{"formula": "TaNbC", "sg": "P3m1", "case": "1 + 1 superlattice", "xc": "DFT (LDA)", "volume [Å³/atom]": 13.5}
{"formula": "cubic trilithium antimonide", "xc": "DFT-HSE06", "calculated smallest direct gap [eV]": 3.294, "lab value": "Li3Sb (Fm-3m): smallest direct gap = 3.1 eV (film, optical)"}
{"formula": "B2 ZrRu", "case": "at 6 GPa", "xc": "DFT-PBEsol", "volume [Å³/atom]": 16.4, "lab value": "ZrRu (Pm-3m) at ambient pressure: volume = 17.21 Å³/atom (diffraction)"}
{"formula": "Ti₂Pt₂GeSi", "sg": "P4̄m2", "case": "+6.75% shear strain between [001] and [110]", "xc": "DFT-PBEsol", "calculated smallest direct gap [eV]": 0.610}
{"formula": "AlWCN", "sg": "P3m1", "xc": "optB86b-vdW", "density of states within about 0.2 eV of the Fermi level [states/eV per atom]": 0.248, "mean Fermi velocity [10⁵ m/s]": 3.945}
{"formula": "ZrTe (zirconium monotelluride)", "sg": "P6̄m2", "xc": "PET-OMAD-S (machine-learned potential)", "elastic constant C44 [GPa]": 103.3, "Poisson's ratio (Hill average)": 0.235, "longitudinal speed of sound in a polycrystal [km/s]": 4.886, "transverse speed of sound in a polycrystal [km/s]": 2.877, "elastic Debye temperature [K]": 331.9}
{"formula": "ScGa₂AlN₄", "sg": "P4̄m2", "xc": "DFT-PBEsol", "lowest optical phonon at the zone centre (negative if imaginary) [cm⁻¹]": 127.1, "mean electronic relative permittivity": 5.967, "mean lattice thermal conductivity at 300 K [W/(m K)]": 59.83, "lattice thermal conductivity across the c axis at 300 K [W/(m K)]": 74.63, "lattice thermal conductivity along the c axis at 300 K [W/(m K)]": 30.22, "mean lattice thermal conductivity at 300 K with a single isotope of each element [W/(m K)]": 62.69}
{"formula": "Mg₄Rh₃Au", "sg": "Im3̄m", "xc": "DFT-r2SCAN", "volume [Å³/atom]": 15.2}